Computed values

| compound | symmetry | system | experiment | theory | remark | result |
|---|---|---|---|---|---|---|
| HfN | P6₃/mmc, no. 194 | (10-10) slab, film thickness 5.4 Å | - | RPBE | doubtful: it includes the strain energy of another functional's geometry | surface energy per unit area 2.0 J/m2 |
| InGa2AlO6 | Cm | neutral Ga vacancy (site 2 of 2), 30-atom cell | - | HSE06@PBE | - | calculated maximum gap around the Fermi energy 1.350 eV; calculated E_gap (HOMO-LUMO) 0.588 eV; total magnetization of the cell 3 μ_B; maximum site-projected spin moment 0.457 μ_B |
| HgZn₄Se₃Te₂ | R3m, no. 160 | (11-20) slab, film thickness 6.2 Å | - | DFT-PBEsol | - | E_vac − E_CBM 3.9 eV |
| BiSbTe₃ | - | 2D sheet | - | DFT-PBEsol | - | unit cell dimension a 4.279 Å; b 7.435 Å; thickness excluding van der Waals radii 7.458 Å |
| NiPS3 | C2/m | - | ordered moment = 1.05 μB (monoclinic layered honeycomb, for Ni, quoted from earlier experiment) | DFT (LDA) | - | maximum site-projected spin moment 0.892 μ_B |
| LaAlO3 | Imma | Ca substituting for La, 25% Ca | - | DFT-r2SCAN | doubtful | total magnetization of the cell 0.074 μ_B; maximum site-projected spin moment 0.008 μ_B |
| Al₂PAs | R3m, no. 160 | (11-20) slab, film thickness 7.9 Å | - | PBE0@PBE | - | E_vac − E_CBM 3.8 eV |
| Hf₂Zr₂Se₃S₅ | - | 2D sheet | - | DFT-PBE | - | VBM depth below vacuum 6.0 eV |
| VWS₂Se₂ | - | Fe atom occupying a W lattice site (Fe_W) in a sheet, with 16.7% iron | - | DFT-PBEsol | doubtful | work function 5.7 eV |
| CoNiCu₄ | R-3m, no. 166 | Pd atom occupying a Ni lattice site (Pd_Ni), substituted fraction x = 1/4 | - | DFT-PBEsol | - | density of states within about 0.4 eV of the Fermi energy 1.021 states/eV per atom; spin polarisation of the electronic states near the Fermi level -48.61 %; total magnetization of the cell 6.269 μ_B; maximum site-projected spin moment 1.477 μ_B |
| Y₂Lu₂S₃O₃ | C2, no. 5 | - | - | DFT-PBE | - | atomic volume 20 A^3/atom |
| CdSnSi₂O₆ | C2/c, no. 15 | - | - | DFT-r2SCAN | - | atomic volume 13 A^3/atom |
| HfZrV₂S₃Se₅ | - | 2D sheet | - | DFT (LDA) | - | calculated Eg 0.0 eV |
| BiSbS3 | Cm | sheet, 2 layers | - | HSE06@PBE | - | calculated Eg^dir 1.714 eV |
| Na₆SbBi | P-6m2, no. 187 | neutral Na vacancy (V_Na) (next to 1 Bi, 7 Na and 3 Sb), relative to the pure elements, supercell of 24 atoms | - | MACE-MPA-0 (machine-learned potential) | - | formation energy 0.7 eV |
| NaCuAs | P6₃/mmc, no. 194 | neutral Cu vacancy (V_Cu), 24-atom simulation cell | - | DFT-PBE | doubtful | density of states within about 0.4 eV of the Fermi energy 0.603 states/eV per atom |